Calculated properties

We ran LDA on trigonal Ga4SeS3 (space group P3m1) and found that its theoretical band gap is 1.14 eV. We ran PW91 on trigonal CoPdGe (space group P3m1) and found that its theoretical band gap is 0.00 eV. When tetragonal InBAs2 (space group P-4m2) is calculated with r²SCAN, the volume is 20.3 Å³ per atom. Experimentally, CdGeAs2 (chalcopyrite, I-42d) has a density of 5.6 g/cm³ (298 K, crystalline). We ran GGA-PBEsol on orthorhombic cadmium germanium arsenide (space group Aem2) and found that its crystal density is 5.508 g/cc, its mean distance to the closest neighbouring atom is 2.469 angstrom, its lattice constant a is 8.371 angstrom, its b is 8.352 angstrom and its c lattice constant is 11.55 angstrom. When rhombohedral BaAl2HfO6 (space group R32) (with the lattice vectors of BaAl2TiO6) is calculated with SevenNet-l3i5 (machine-learned potential), the lowest q = 0 optical phonon frequency ν_opt (minus sign if imaginary) is -244.8 cm⁻¹. When AlP (space group R-3m) (on the lattice of GaP) is calculated with GGA-PBE, the electron effective mass is 0.24 mₑ. We ran PBE+U on Sn5ZrMn4O15 (space group Cmm2) and found that its maximum atom-resolved spin moment is 3.930 μB. When MgCd2Ca2HgO6 (space group Cm) is calculated with SevenNet-l3i5 (machine-learned potential) (remark: without LO-TO splitting), the highest optical phonon frequency at Γ is 483 cm⁻¹. When tetragonal Sr6SnPbO2 (space group P4/mmm) (P4/mmm ordering, 33% unlike pairs) is calculated with LDA (remark: doubtful: it includes the strain energy of another functional's geometry), the ΔE vs. Fm-3m order is -0.190 meV atom⁻¹. We ran PET-MAD-S 1.6 (machine-learned potential) on rhombohedral TaVC2 (space group R-3m) and found that its volume is 10.0 Å³ per atom. We ran MACE-MPA-0 (machine-learned potential) on cubic Al3Pt (space group Pm-3m) and found that its Hill shear modulus is 25.83 GPa, its Hill-averaged Young's modulus is 73.00 GPa, its elastic stiffness constant C11 is 201.0 GPa, its elastic stiffness constant C12 is 109.0 GPa, its elastic stiffness constant C44 is 17.21 GPa and its Poisson's ratio (Hill) is 0.413. We ran GGA-PBEsol on MgSiO3 (space group Cm) (remark: doubtful) and found that its hole effective mass (harmonic mean over directions) is 1.574 mₑ. We ran PET-MAD-S 1.6 (machine-learned potential) on a sheet of WSSe and found that its lowest q = 0 optical phonon frequency ν_opt (minus sign if imaginary) is 187.9 cm⁻¹. We ran GLLB-SC on CdZn3F8 (space group C2/m) (remark: doubtful) and found that its hole effective mass (harmonic mean over directions) is 2.887 mₑ. In the lab, Pt2Si (I4/mmm) shows a volume of 15.49 Å³/atom (diffraction). When tetragonal diplatinum silicide (space group I4/mmm) is calculated with GGA-PBEsol, the volume is 15.4 Å³ per atom. When Cd3Hg3Se2Te4 (space group P3m1) is calculated with GGA-PBE, the theoretical band gap is 0.00 eV. We ran GGA-PBEsol on Ag2MnGeTe4 (space group I-42m) (remark: not the ground state) and found that its net magnetization is 0.59 μB per atom. When Ga3PSb2 (space group Imm2) (-1.2% biaxial strain in the (010) plane) is calculated with r2SCAN+rVV10, the volume is 25.0 Å³ per atom. When hexagonal In2SeS (space group P-6m2) (+1% (0001) biaxial strain) is calculated with rev-vdW-DF2 (remark: doubtful: the gap is so narrow that the bands may be inverted), the hole effective mass (harmonic mean over directions) is 0.083 mₑ. When monoclinic BaLaBi2Sb2 (space group Cm) is calculated with PET-OMAD-S (machine-learned potential), the Hill shear modulus is 17.51 GPa and the Hill-averaged Young's modulus is 45.48 GPa. When orthorhombic AsGaAlSb3 (space group Imm2) is calculated with SCAN, the density of states within about 0.2 eV of the Fermi energy is 0.235 states/eV per atom. As measured, ZnO (phase not stated) has an electron mass of 0.24 m_e (single crystal, bare mass, magnetic field perpendicular to c, cyclotron resonance). When rock-salt zinc oxide (space group Fm-3m) is calculated with GLLB-SC, the electron effective mass is 0.22 mₑ. When Na2BaMgPNO8 (space group P3) (+1.2% uniaxial strain along [11-20]) is calculated with rev-vdW-DF2, the electron effective mass is 0.57 mₑ. When YSiGeNbS8 (space group I-4m2) (-2% biaxial strain in the (001) plane) is calculated with GGA-PBE, the elastic strain energy is 7.141 meV atom⁻¹ and the avg. in-plane stress (+ = tension) is -2.689 GPa.